DFT results

r²SCAN predicts that Ba₃Fe₃O₇ (C2/c, monoclinic) has a density of 5.84 g/cm^3 and a cohesive energy per atom of 5.30 eV/atom.

r²SCAN predicts that RaSrHf₂O₆ (P4/mmm, tetragonal) has a net magnetic moment μ of 0.00 μB per atom.

r2SCAN+rVV10 gives AsHBrCl₇ (P1̄, triclinic) a net magnetic moment μ of 0.00 μB per atom.

r2SCAN+U predicts that CrVBr₄ (C2/c, monoclinic) has a largest local moment of 3.58 Bohr magnetons, a Js of 0.00 T and an energy of the lowest non-ferromagnetic order relative to the ferromagnetic state of -6.7 meV per magnetic atom.

PBEsol gives PbCoF6 (R-3) a ΔHf of -1.93 eV/atom.

r²SCAN predicts that CsMn₂AsS (Cmcm, orthorhombic) has a net magnetic moment μ of 0.00 μB per atom.

r²SCAN predicts that LiFeSi (Pmmn) (no spin) has a density of 3.99 g/cm^3, a cohesive energy per atom of 3.65 eV/atom and an electronic DOS g(EF) of 0.70 per eV per atom.

r²SCAN gives rubidium dititanate (Rb₂Ti₂O₅) (C2/m, monoclinic) a density of 3.85 g/cm^3, a formation energy with respect to competing phases of -12 meV/atom and a cohesive energy per atom of 5.69 eV/atom.

r2SCAN+rVV10 predicts that orthorhombic lithium selenoindate has a cell volume per atom of 25.9 A^3/atom.

r²SCAN gives Li₆O(CO₃)₂ (Immm, orthorhombic) a ΔHf of -1.94 eV/atom.

r²SCAN predicts that PdBi (P63/mmc) has a density of 11.57 g/cm^3, a formation energy with respect to competing phases of -75 meV/atom, a cohesive energy per atom of 3.49 eV/atom and an electronic DOS g(EF) of 0.42 per eV per atom. In experiments on it, the density is 11.88 g/cm³ (sobolevskite, X-ray density).

r2SCAN+U gives Rb₅Co₂F₁₂ (P4/m, tetragonal) a density of 3.90 g/cm^3 and a formation energy with respect to competing phases of 4 meV/atom.

r²SCAN gives La₂Fe₂S₅ (Cmc2₁, orthorhombic) a net magnetic moment μ of 0.00 μB per atom.

r²SCAN predicts that CaFe3Co2 (P6/mmm) has a theoretical VBM–CBM gap of 0.00 eV.

r2SCAN+U predicts that Li4Co7O14 (C2/m) has a density of 4.85 g/cm^3 and a formation energy with respect to competing phases of 41 meV/atom.

r²SCAN gives CoMn₃S₄ (Pm, monoclinic) a net magnetic moment μ of 0.25 μB per atom.

r2SCAN+rVV10 gives Lu2TaC2 (R-3m) a cell volume per atom of 15.7 A^3/atom.

r²SCAN gives orthorhombic yttrium indate a r2SCAN-calculated ε_inf of 4.22.

HSE06 gives Sr₂BN₂(N₃) (R3̄m, rhombohedral) a theoretical Eg^dir of 3.69 eV.

r²SCAN predicts that Zr4RuRh (I422) has a ΔHf of -0.49 eV/atom.

PBE predicts that I (Immm) has a cell volume per atom of 51.2 A^3/atom. Experimentally, I (Cmce) has a volume of 42.63 Å³/atom (diffraction).

r²SCAN gives NaAgI₂ (I4₁/amd, tetragonal) a net magnetic moment μ of 0.00 μB per atom.

HSE06 predicts that silver indium ditelluride (AgInTe₂) (Cmmm, orthorhombic) has a theoretical VBM–CBM gap of 0.72 eV. In the lab, AgInTe2 (I-42d) shows a band gap of 1.0 eV.

HSE06 gives Zn₃SnO₂N₂ (Pm, monoclinic) a theoretical VBM–CBM gap of 1.02 eV.